DFT results

Compound, Symmetry, System, Theory, Remark, Result, measured
zinc blende GaN with compensating vacancies on 4.17% of the cation sites and compensating vacancies on 4.17% of the N sites, -, "stress-free, Ga46N46 cell", DFT (LDA), -, unit-cell edge length a 4.470 Å, -
"zinc- and germanium-codoped wurtzite GaN, with 8.33% and 8.33% of cation sites occupied, respectively", -, "σ = 0, single SQS configuration, Ga40Zn4Ge4N48", DFT (LDA), not checked against measurements, unit-cell edge length a 3.154 Å; unit-cell dimension along the c axis 5.146 Å, -
polar orthorhombic (Pca21) Hf0.5Zr0.5O2 with La on 6.25% of the cation sites and compensating vacancies on 1.56% of the O sites, -, "(001) film at 0% biaxial strain, one quasi-random Hf15Zr15La2O63 cell", r2SCAN+rVV10, not checked against measurements, unit-cell edge length a 5.281 Å; unit-cell dimension along the b axis 5.066 Å; unit-cell dimension along the c axis 5.109 Å, -
InRuSc2, "P4/mmm, No. 123", -, DFT-PBEsol, -, lattice parameter along the a axis 3.259 Å; length of lattice vector c 7.0867 Å, "a = 3.303, c = 7.052 Å (293 K, diffraction)"
"Pca2_1 HfO2:(Gd,Sc) with 6.25% Gd and 6.25% Sc on the cation sublattice and 3.12% charge-compensating V_O on the O sublattice", -, "σ = 0, single SQS configuration, Hf28Gd2Sc2O62", DFT-PBEsol, not checked against measurements, unit-cell edge length a 5.234 Å; unit-cell dimension along the b axis 5.035 Å; unit-cell dimension along the c axis 5.087 Å, -
anatase-type TiO2 containing 1 oxygen vacancy and 2 Ti-site Lu for every 16 formula units, -, "energetically preferred among sampled configurations, mechanically free, P1 structure, axes a ≤ b of the anatase parent cell", DFT-PBEsol, not checked against measurements, unit-cell edge length a 3.794 Å; length of lattice vector b 3.798 Å; length of lattice vector c 9.839 Å; V per formula unit 35.45 Å3; maximum deviation of the cell angles from 90° 0.1 °, -
"Zr-doped layered hexagonal GaN with charge-compensating cation vacancies (Zr on 12.5%, vacancies on 4.17% of cation sites), layers held flat", -, "σ = 0, single SQS configuration, Ga40Zr6N48", DFT-PBEsol, not checked against measurements, unit-cell edge length a 3.361 Å; unit-cell dimension along the c axis 4.707 Å, -
beta-Sn4Ir, -, -, DFT-r2SCAN, -, lattice parameter along the a axis 6.340 Å; length of lattice vector c 23.082 Å, "a = 6.31, c = 22.77 Å (diffraction)"
GaPtLi2, "F-43m, No. 216", -, RPBE, -, lattice parameter along the a axis 6.132 Å, a = 6.069 Å (diffraction)
Be-substituted rocksalt MgO (2 Be_Mg per 16-f.u. cell), -, "single SQS, (001) film under -1% biaxial strain, space group P1, pseudocubic axes a ≤ b", DFT-PBEsol, not checked against measurements, unit-cell edge length a 4.143 Å; length of lattice vector b 4.157 Å; length of lattice vector c 4.212 Å; V per formula unit 18.13 Å3; maximum deviation of the cell angles from 90° 0.5 °, -
"o-ZrO2 (Pca2₁, polar)", -, "(111) epitaxial film, in-plane biaxial strain +2%", DFT-r2SCAN, not checked against measurements, unit-cell edge length a 5.337 Å; unit-cell dimension along the b axis 5.112 Å; unit-cell dimension along the c axis 5.128 Å, -
planar-constrained hexagonal h-AlN with 12.5% of the cations replaced by B, -, "σ = 0, single SQS configuration, Al42B6N48", DFT (LDA), not checked against measurements, unit-cell edge length a 3.147 Å; unit-cell dimension along the c axis 4.336 Å, -